{"compound": "orthorhombic intermetallic Ta3Pt4Cu", "space_group": "Pmmm, #47", "system": "keeping the Ta3Ru4Cu lattice", "method": "SG4", "theoretical band gap Eg [eV]": 0.00}
{"compound": "rhombohedral BaLaNO", "space_group": "R3m, #160", "system": "+0.5% equibiaxial strain in (10-10)", "method": "r2SCAN", "theoretical band gap Eg [eV]": 1.23}
{"compound": "tetragonal intermetallic Ti4IrPd", "space_group": "P4/mmm, #123", "method": "HSE06", "theoretical band gap Eg [eV]": 0.00}
{"compound": "rhombohedral Ga3Al2As4Sb", "space_group": "R3m, #160", "method": "r2SCAN+D3(BJ)", "theoretical band gap Eg [eV]": 0.30}
{"compound": "PtPd3Ge2Si2", "space_group": "Amm2", "method": "HSE06", "theoretical band gap Eg [eV]": 0.00}
{"compound": "tetragonal InGa2N3 (indium gallium nitride)", "space_group": "I-4m2, #119", "system": "under uniaxial strain of +3% in the [001] direction, other dimensions fixed", "method": "PBEsol", "theoretical band gap Eg [eV]": 0.50}
{"compound": "trigonal In2Al4N3Sb3", "space_group": "P3m1, #156", "method": "LDA", "theoretical band gap Eg [eV]": 0.00}
{"compound": "alpha-plumbous oxide", "system": "+0.8% axial strain in the [100] direction", "method": "TM", "theoretical band gap Eg [eV]": 1.21, "expt.": "unstrained PbO (litharge (α, tetragonal), P4/nmm): band gap 1.9 eV"}
{"compound": "hexagonal chromium disilicide", "method": "evGW@r2SCAN", "theoretical band gap Eg [eV]": 0.54, "expt.": "band gap 0.3 eV (300 K)"}
{"compound": "monoclinic CuZnInSe3 (copper zinc indium selenide)", "space_group": "Cm, #8", "method": "TASK", "theoretical band gap Eg [eV]": 0.69}
{"compound": "AlTi", "space_group": "Cmme", "method": "r2SCAN", "theoretical band gap Eg [eV]": 0.00, "expt.": "AlTi (P4/mmm): band gap 0 eV (metallic, no gap)"}
{"compound": "CdSiAs2", "space_group": "P-4m2", "method": "r2SCAN", "theoretical band gap Eg [eV]": 0.00, "expt.": "CdSiAs2 (I-42d): band gap 1.6 eV"}
{"compound": "Nb2VMn", "space_group": "Fm-3m", "method": "HSE06", "theoretical band gap Eg [eV]": 0.00}
{"compound": "4H-zinc monosulfide", "method": "HSE06", "theoretical band gap Eg [eV]": 3.51, "expt.": "band gap 3.85 eV (4H)"}
{"compound": "orthorhombic CaPb2F6 (calcium lead fluoride)", "space_group": "Immm, #71", "system": "keeping the SrPb2F6 lattice", "method": "HISS+SOC", "theoretical band gap Eg [eV]": 6.02}
{"compound": "monoclinic Zn2SnTe2Se2", "space_group": "P2, #3", "system": "pressure: 6 GPa", "method": "r2SCAN", "remark": "doubtful: the gap is so narrow that the bands may be crossed or inverted", "theoretical band gap Eg [eV]": 0.07}
{"compound": "Bi2GeO5", "space_group": "Cmc21", "system": "+1.5% biaxial strain in the (100) plane, other dimensions held", "method": "LDA", "theoretical band gap Eg [eV]": 2.27, "expt.": "Bi2GeO5 (orthorhombic, Cmc21): optical gap 3.35 eV (powder, nanostructure, from absorption edge near 370 nm, nanosheet microflowers, UV-vis diffuse reflectance)"}
{"compound": "orthorhombic intermetallic CaAgZnAl2", "space_group": "Imm2, #44", "method": "WC", "theoretical band gap Eg [eV]": 0.00}
{"compound": "orthorhombic ZnCd2S2Se", "space_group": "Imm2, #44", "method": "HSE06", "theoretical band gap Eg [eV]": 2.02}
{"compound": "Tl6MoO12", "space_group": "R-3", "method": "HSE06", "theoretical band gap Eg [eV]": 1.46}
{"compound": "tetragonal Cu2InFeSe4 (copper indium iron selenide)", "space_group": "I-42m, #121", "method": "HSE06", "remark": "doubtful", "theoretical band gap Eg [eV]": 0.57}
{"compound": "orthorhombic Zn3Se2Te", "space_group": "Imm2, #44", "system": "+1.5% equibiaxial strain in (001)", "method": "MS2", "theoretical band gap Eg [eV]": 1.35}
{"compound": "LaGa2", "space_group": "P6/mmm", "method": "HSE06", "theoretical band gap Eg [eV]": 0.00, "expt.": "band gap 0 eV (a metal, no gap)"}
{"compound": "tetragonal intermetallic Pd2PtSn", "space_group": "P4/mmm, #123", "method": "HSE06", "theoretical band gap Eg [eV]": 0.00}